Simulation summary

BiTaO4 (bismuth tantalate) (I41/amd, no. 141) by HSE06 => calculated band gap 4.04 eV [measured: BiTaO4 (phase not stated): band gap 2.6 eV]
Ti2WCu (P4/mmm, no. 123) by HSE06 => calculated band gap 0.00 eV
B2NP (I-42d, no. 122) by HSE06 => calculated band gap 3.35 eV
cubic cadmium selenide (F-43m, no. 216) by PBE0 => calculated band gap 2.12 eV [measured: band gap 1.67 eV (zincblende)]
CaZrNb2B8 (Immm, no. 71) by PBEsol => calculated band gap 0.00 eV
RbHS (rubidium hydrosulfide) (Cmcm, no. 63), pressurized to 3 GPa by PBEsol => calculated band gap 3.15 eV
AsSCl (P3m1, no. 156) by MVS => calculated band gap 1.80 eV
SrCa2Sb2 (P-3m1, no. 164) by r2SCAN => calculated band gap 1.54 eV
α-platinum dioxide (P63mc, no. 186), biaxial ε∥ = +1%, (0001) plane by HSE06+D3(BJ) => calculated band gap 2.85 eV [measured: PtO2 (P-3m1): band gap 1.8 eV (nanostructure, quoted from Jin et al.)]
Pt2Te (P63/mmc, no. 194), under uniaxial strain of +4.5% in the [1-100] direction, other dimensions fixed by HSE06 => calculated band gap 0.00 eV
ordered InP0.5Sb0.5 (P3m1, no. 156) by HSE06 => calculated band gap 0.00 eV
BaZn2SiSn (I4mm, no. 107), using the BaZn2AlSn cell parameters by r2SCAN+SOC => calculated band gap 0.00 eV